Computed values

According to HSE06@PBE, ordered In₀.₅Ga₀.₅N in Pmc2₁ has a calculated minimum direct energy gap of 1.578 eV. Experimentally, In0.5Ga0.5N (alloy, wurtzite, P63mc) has a band gap of 1.75 eV (film, 295 K, optical absorption).

At the LAK level, Ga₆AlAs₆Sb in Cm (at 4 GPa) shows a calculated minimum direct energy gap of 1.536 eV.

According to HSE06 hybrid DFT, InBiS₂ (indium bismuth sulfide) in P3m1 has a calculated minimum direct energy gap of 2.155 eV.

At the DFT (PBE) level, Sc₂GaN₃ (scandium gallium nitride) in Immm shows a calculated minimum direct energy gap of 1.726 eV.

According to HSE06@PBE, In2AlGaO6 in R3 (at 9 GPa) has a calculated minimum direct energy gap of 4.073 eV.

At the GW (G₀W₀@PBEsol) level, quartz (SiO₂) in P3₂21 shows a calculated minimum direct energy gap of 9.207 eV. Experimentally, SiO2 (P42/mnm) has an optical gap of 8.75 eV (single crystal, 290 K, optical absorption threshold).

According to r2SCAN meta-GGA, Al₂BP₃ in P3m1 (on the lattice of Ga2BP3) has a calculated minimum direct energy gap of 1.569 eV.

At the r2SCAN meta-GGA level, ordered GeS₀.₂₅Se₀.₇₅ in Pm (+1.2% uniaxial strain along [100]) shows a calculated minimum direct energy gap of 1.392 eV.

According to PBE0, CdHgZn₂Se₄ (cadmium mercury zinc selenide) in P3m1 (+3% biaxial strain in the (0001) plane) has a calculated minimum direct energy gap of 1.534 eV.

At the HSE03 level, a 2D form of WSe₂ (tungsten selenide) shows a calculated minimum direct energy gap of 1.837 eV.

At the DFT-LDA level, YScTa₂O₈ (yttrium scandium tantalum oxide) in P2 (+0.75% uniaxial strain along [100]) shows a calculated minimum direct energy gap of 4.177 eV.

According to DFT (PBEsol), ScLuO₃ (scandium lutetium oxide) in P3m1 (remark: doubtful) has a calculated minimum direct energy gap of 4.152 eV.

According to LDA+U, Ba₂SrSn₃O₉ (barium strontium tin oxide) in P4/mmm (on the lattice of Ba2SrTi3O9) has a calculated minimum direct energy gap of 2.516 eV.

According to DFT (PBE), Mg₂AsCl in P3m1 (+2.4% biaxial strain in the (0001) plane, other dimensions held) has a calculated minimum direct energy gap of 1.316 eV.

According to DFT (PBEsol), ordered Sr₀.₇₅Ca₀.₂₅Se in Cmmm (-0.8% biaxial strain in the (001) plane) has a calculated minimum direct energy gap of 2.054 eV.

According to GLLB-SC, Cs₂AgAlF₆ (cesium silver aluminum fluoride) in Fm-3m has a calculated minimum direct energy gap of 7.093 eV.